Simulation summary

Q: What does GGA-PBE give for SnSi₄C₅ (space group R3m, rhombohedral)?
A: The directional harmonic mean hole mass ⟨1/mh*⟩⁻¹ is 0.612 m₀, the Hill shear modulus is 155.7 GPa, the VRH Young's modulus is 364.8 GPa, the elastic stiffness coefficient c11 is 412.9 GPa and the elastic stiffness coefficient c12 is 88.26 GPa.

Task: estimate the r²SCAN result for SrCaZr₂O₆ (space group Fm3̄m, cubic).
Answer: formation energy per atom -3.5 eV atom⁻¹

Task: estimate the GGA-PBE result for a 2D slab of Bi₂Br₃I₃ (uniaxially strained in-plane by +1.2%, normal to a shortest lattice vector) (remark: doubtful).
Answer: valence band maximum below the vacuum level 6.8 eV

Q: What does GW (G₀W₀@PBEsol) give for rhombohedral aluminum carbide?
A: The theoretical electronic band gap is 2.1 eV.
Experimentally, Al4C3 (R-3m) has a band gap of 2.3 eV (single crystal, optical absorption).

Task: estimate the GGA-PBE result for WNbSi₄ (space group C2/m, monoclinic).
Answer: theoretical electronic band gap 0.0 eV

Task: estimate the GGA-PBEsol result for silicon diselenide (space group Pa3̄, cubic).
Answer: theoretical density 5.381 g/cm^3, average nearest-neighbor distance ⟨dNN⟩ 2.507 Å, a-axis length 6.123 Å and average Se-site bond length (3 nearest neighbors) 2.507 Å
In experiments on SiSe2 (phase not stated), the density is 3.665 g/cm³.

Q: What does GGA-PBE give for HfMoN2 (space group Pmm2)?
A: The softest optical mode frequency at q = 0 (negative if unstable) is 183.8 cm⁻¹.

Task: estimate the GGA-PBEsol result for InAlSb₂ (space group Cm, monoclinic) (-1% strain applied along the [010] axis).
Answer: cell volume per atom 25 Å³ per atom

Q: What does GGA-PBE give for AgLiO (space group Pmmm) (at 2.5 GPa)?
A: The theoretical electronic band gap is 0.0 eV.

Q: What does PBE+D3 give for Ga2PAs (space group P3m1)?
A: The softest optical mode frequency at q = 0 (negative if unstable) is 62.89 cm⁻¹.

Q: What does HSE give for Hf₂ZrSiO₈ (space group Cm, monoclinic) (same cell size and shape as Hf₂ZrTiO₈)?
A: The theoretical electronic band gap is 4.7 eV.

Task: estimate the EDIP (force field) result for 14H-silicon carbide.
Answer: cell volume per atom 10 Å³ per atom
Measurements on SiC (P3m1) find a volume of 10.35 Å³/atom (diffraction).

Q: What does GGA-PBE give for zinc telluride ((111) in-plane biaxial strain of +2%, no out-of-plane cell relaxation)?
A: The elastic strain energy is 7.012 meV atom⁻¹ and the average in-plane stress (tensile positive) is 1.925 GPa.

Task: estimate the GGA-PBE result for In₂Ga₅As₇ (space group P1, triclinic) (remark: doubtful: it relaxed to a cell whose proportions differ from the given one's by over 8%).
Answer: cell volume per atom 25 Å³ per atom

Task: estimate the GGA-PBEsol result for CuPt-ordered InGaSb₂ (space group R3m, rhombohedral).
Answer: theoretical density 5.624 g/cm^3, average nearest-neighbor distance ⟨dNN⟩ 2.694 Å, a-axis length 4.466 Å, c 21.95 Å and shortest Ga nearest-neighbor distance 2.647 Å

Q: What does GFN1-xTB (tight binding) give for SbAl3P3As (space group Pmm2)?
A: The cell volume per atom is 23 Å³ per atom.

Q: What does PET-MAD-S 1.6+D3(BJ) (machine-learned potential) give for Ge₄S₇Se (space group P3m1, trigonal)?
A: The Hill shear modulus is 24.50 GPa, the VRH Young's modulus is 62.75 GPa, the elastic stiffness coefficient c11 is 143.9 GPa, the elastic stiffness coefficient c12 is 57.67 GPa, the elastic stiffness coefficient c13 is 12.56 GPa and the elastic stiffness coefficient c33 is 51.05 GPa.

Q: What does PBE+D3 give for Na2CO3 (space group C2/m) (+3% uniaxial strain along [001])?
A: The theoretical electronic band gap is 4.0 eV.

Task: estimate the r²SCAN result for MgZnO2 (space group P3m1).
Answer: bulk modulus K 137 GPa

Task: estimate the PBE0 result for TiSiC2 (space group P3m1) (-2% biaxial strain in the (0001) plane).
Answer: theoretical electronic band gap 2.2 eV

Q: What does GGA-PBE give for nickel (biaxially strained by +2.4% in the (111) plane)?
A: The cell volume per atom is 11 Å³ per atom.
In the lab, unstrained Ni (Fm-3m) shows a volume of 10.94 Å³/atom (293 K, diffraction).

Q: What does GGA-PBE give for Cd₈SSe₄Te₃ (space group P3m1, trigonal) (biaxially strained by +0.5% in the (0001) plane) (remark: doubtful: the gap is so narrow that the bands may be crossed or inverted)?
A: The theoretical minimum direct band gap is 0.044 eV.

Task: estimate the LAK result for CdFeO₂ (space group P4/mmm, tetragonal) (P = 4.5 GPa).
Answer: theoretical electronic band gap 0.0 eV

Task: estimate the LDA result for Li2MnSnS4 (space group I-42m).
Answer: highest spin moment of any atom 4.135 Bohr magnetons